Simulation summary

Q: What does DFT (PBE) give for trigonal Ti4Mo2CN (space group P-3m1)?
A: The lattice parameter a is 2.937 Å, the c lattice constant is 14.32 Å, the mass density is 6.356 g cm⁻³, the mean NN distance is 2.289 Å, the min. N–1NN distance is 2.080 Å and the d_max from N to its first coordination shell is 2.080 Å.

Task: estimate the DFT-LDA result for Al2CS (space group P3m1).
Answer: lattice parameter a 3.411 Å, c lattice constant 5.980 Å, mass density 2.702 g cm⁻³ and mean NN distance 2.022 Å

Q: What does PBE+U give for monoclinic TlV2CrF11 (space group C2/m)?
A: The lattice parameter a is 8.899 Å, the cell length b is 6.881 Å, the c lattice constant is 7.460 Å and the angle between the a and c axes of the conventional cell is 113.3 degrees.

Task: estimate the DFT (PBE) result for tetragonal FePt2Ni9 (space group P4/mmm) (+1% [001] uniaxial strain).
Answer: lattice parameter a 3.608 Å, c lattice constant 10.94 Å, mass density 11.36 g cm⁻³, mean NN distance 2.525 Å, min. Ni–1NN distance 2.498 Å and d_max from Ni to its first coordination shell 2.621 Å

Task: estimate the DFT (PBE) result for Ge2Si5C (space group Pm).
Answer: lattice parameter a 6.466 Å, cell length b 3.708 Å, c lattice constant 6.508 Å, mass density 3.357 g cm⁻³, mean NN distance 2.193 Å and angle between the a and c axes of the conventional cell 109.3 degrees

Task: estimate the DFT (PBE) result for hexagonal ordered Nb0.5Ta0.5P (space group P-6m2) (-2% [1-100] uniaxial strain).
Answer: lattice parameter a 3.280 Å, c lattice constant 6.713 Å, mass density 8.806 g cm⁻³, mean NN distance 2.533 Å, min. Ta–1NN distance 2.533 Å and d_max from Ta to its first coordination shell 2.543 Å

Task: estimate the DFT (PBE) result for rhombohedral Zr5C2N3 (space group R-3m) (-1.5% biaxial strain parallel to (0001)).
Answer: lattice parameter a 3.237 Å, c lattice constant 40.56 Å, mass density 7.066 g cm⁻³, mean NN distance 2.294 Å, min. N–1NN distance 2.279 Å and d_max from N to its first coordination shell 2.336 Å

Q: What does DFT (PBEsol) give for tetragonal Mg3F2Br4 (space group I4/mmm)?
A: The lattice parameter a is 7.723 Å, the c lattice constant is 7.567 Å, the mass density is 3.168 g cm⁻³, the mean NN distance is 2.258 Å, the min. F–1NN distance is 1.892 Å and the d_max from F to its first coordination shell is 1.892 Å.

Q: What does DFT (PBE) give for AlIn3As4 (space group P-43m)?
A: The lattice parameter a is 6.056 Å, the mass density is 5.018 g cm⁻³, the mean NN distance is 2.567 Å, the min. Al–1NN distance is 2.510 Å and the d_max from Al to its first coordination shell is 2.510 Å.

Task: estimate the DFT (PBE) result for tetragonal ordered GaP0.5Sb0.5 (space group P-4m2) (-2.4% biaxial strain parallel to (001)).
Answer: lattice parameter a 4.039 Å, c lattice constant 5.991 Å, mass density 4.965 g cm⁻³, mean NN distance 2.470 Å, min. Sb–1NN distance 2.612 Å and d_max from Sb to its first coordination shell 2.612 Å

Q: What does DFT (PBE) give for orthorhombic Sr2ZnS3 (space group Pnma)?
A: The lattice parameter a is 8.536 Å, the cell length b is 4.094 Å, the c lattice constant is 16.51 Å, the mass density is 3.878 g cm⁻³, the mean NN distance is 2.572 Å and the min. S–1NN distance is 2.337 Å.
When it is measured, a = 8.458, b = 4.069, c = 16.401 Å (powder, on the paper's own axes).

Q: What does DFT (PBEsol) give for CdGeO3 (space group R-3c) (-1% biaxial strain in the (0001) plane)?
A: The lattice parameter a is 5.226 Å, the c lattice constant is 13.02 Å, the mass density is 7.538 g cm⁻³, the mean NN distance is 1.962 Å, the min. O–1NN distance is 1.910 Å and the d_max from O to its first coordination shell is 1.910 Å.
When unstrained CdGeO3 (diopside type, C2/c) is measured, the density is 5.7 g/cm³ (direct density measurement).

Task: estimate the DFT (PBEsol) result for tetragonal Gd2SiWO8 (space group I-4) (at 4 GPa).
Answer: lattice parameter a 5.044 Å, c lattice constant 10.92 Å, mass density 7.823 g cm⁻³, mean NN distance 1.828 Å, min. Gd–1NN distance 2.289 Å and d_max from Gd to its first coordination shell 2.430 Å

Q: What does DFT-LDA give for rhombohedral SbFeO3 (space group R3m)?
A: The lattice parameter a is 5.366 Å, the c lattice constant is 6.738 Å, the mass density is 6.689 g cm⁻³, the mean NN distance is 1.927 Å, the min. O–1NN distance is 1.886 Å and the d_max from O to its first coordination shell is 2.093 Å.

Task: estimate the r2SCAN meta-GGA result for trigonal CdHgSeTe (space group P3m1) (-1% biaxial strain parallel to (0001)).
Answer: lattice parameter a 4.460 Å, c lattice constant 7.422 Å, mass density 6.749 g cm⁻³, mean NN distance 2.701 Å, min. Hg–1NN distance 2.715 Å and d_max from Hg to its first coordination shell 2.831 Å

Q: What does DFT (PBE) give for TiTa2IrCo8 (space group Cm) (+1% biaxial strain in the (001) plane)?
A: The lattice parameter a is 9.031 Å, the cell length b is 5.249 Å, the c lattice constant is 6.282 Å, the mass density is 11.97 g cm⁻³, the mean NN distance is 2.547 Å and the min. Ta–1NN distance is 2.554 Å.

Q: What does DFT (PBE) give for tetragonal Ba3Zr2S4Te3 (space group I4mm)?
A: The lattice parameter a is 5.115 Å, the c lattice constant is 29.68 Å, the mass density is 4.729 g cm⁻³ and the mean NN distance is 2.787 Å.

Q: What does PBE+D3(BJ) give for VPtS2Se2 (space group P-3m1) (+1.6% biaxial strain in the (0001) plane)?
A: The lattice parameter a is 3.570 Å, the c lattice constant is 20.55 Å, the mass density is 6.853 g cm⁻³, the mean NN distance is 2.450 Å, the min. V–1NN distance is 2.427 Å and the d_max from V to its first coordination shell is 2.521 Å.

Q: What does DFT (PBEsol) give for orthorhombic ZrTa (space group Cmmm)?
A: The lattice parameter a is 3.369 Å, the cell length b is 4.728 Å, the c lattice constant is 4.880 Å, the mass density is 11.63 g cm⁻³ and the mean NN distance is 2.903 Å.

Q: What does DFT (PBE) give for monoclinic MgZnW2O8 (space group P2) (+1% biaxial strain parallel to (001))?
A: The lattice parameter a is 4.785 Å, the cell length b is 5.838 Å, the c lattice constant is 4.947 Å, the mass density is 7.034 g cm⁻³, the mean NN distance is 1.893 Å and the min. W–1NN distance is 1.809 Å.

Q: What does PBE+D3(BJ) give for trigonal SbTaAs2Cl2 (space group P3m1)?
A: The lattice parameter a is 3.478 Å, the c lattice constant is 12.92 Å, the mass density is 6.422 g cm⁻³, the mean NN distance is 2.684 Å, the min. Sb–1NN distance is 2.720 Å and the d_max from Sb to its first coordination shell is 2.928 Å.

Task: estimate the DFT (PBE) result for orthorhombic PbVCSn (space group Pmm2) (at 10 GPa).
Answer: lattice parameter a 3.002 Å, cell length b 3.111 Å, c lattice constant 8.132 Å, mass density 8.503 g cm⁻³, mean NN distance 2.208 Å and mean bond length between the Pb site and its 8 nearest neighbours 3.081 Å

Q: What does PBE+D3(BJ) give for trigonal TaSnSe4 (space group P-3m1) (+1.5% biaxial strain parallel to (0001))?
A: The lattice parameter a is 3.703 Å, the c lattice constant is 12.03 Å, the mass density is 7.155 g cm⁻³, the mean NN distance is 2.669 Å, the min. Se–1NN distance is 2.643 Å and the d_max from Se to its first coordination shell is 2.694 Å.

Q: What does rev-vdW-DF2 give for rhombohedral Ga2AlB3N6 (space group R3) (at 1.5 GPa)?
A: The lattice parameter a is 4.912 Å, the c lattice constant is 18.80 Å, the mass density is 3.587 g cm⁻³, the mean NN distance is 1.561 Å, the min. Ga–1NN distance is 1.781 Å and the d_max from Ga to its first coordination shell is 1.781 Å.